According to SevenNet-l3i5 (machine-learned potential), Pb2SnNbO6 (P4/mmm) has a cell volume per atom of 14.1 Å³/atom.
According to r²SCAN+D3(BJ), WMoS2Se2 (No. 187) has a cell volume per atom of 19.2 Å³/atom.
According to GGA-PBE, Hg3Cd3STe5 (Pmmm) (at 3 GPa) has a cell volume per atom of 26.2 Å³/atom.
According to EAM (force field), CoFe3 (No. 123) (+1.5% biaxial strain parallel to (001)) has a cell volume per atom of 11.6 Å³/atom.
At the GGA-PBE level, InGaAlN3 (No. 156) shows a cell volume per atom of 12.8 Å³/atom.
At the PET-OMat-S (machine-learned potential) level, MgZn2O3 (No. 8) shows a cell volume per atom of 12.3 Å³/atom.
At the PET-OMat-S (machine-learned potential) level, famatinite (Cu3SbS4) (-3% biaxial strain parallel to (100)) shows a cell volume per atom of 19.4 Å³/atom. In the lab, unstrained Cu3SbS4 (I-42m) shows a volume of 19.49 Å³/atom (diffraction).
At the GGA-PBE level, InAlO3 (No. 155) (-2.4% biaxial strain parallel to (10-10)) shows a cell volume per atom of 10.6 Å³/atom.
According to PBEsol+D3(BJ), wurtzite AlN (P63mc) (-1.6% biaxial strain in the (0001) plane) has a cell volume per atom of 10.1 Å³/atom. Experiment gives unstrained AlN (P63mc) a volume of 10.43 Å³/atom (diffraction).
At the PET-MAD-S 1.6 (machine-learned potential) level, ScAl2N3 (No. 36) shows a cell volume per atom of 11.5 Å³/atom.
According to GGA-PBEsol, YCo3B2 (No. 191) has a cell volume per atom of 10.5 Å³/atom. When it is measured, the volume is 11.18 Å³/atom (diffraction).
At the GGA-PBEsol level, ordered Sc0.75Ga0.25N (No. 65) shows a cell volume per atom of 10.8 Å³/atom.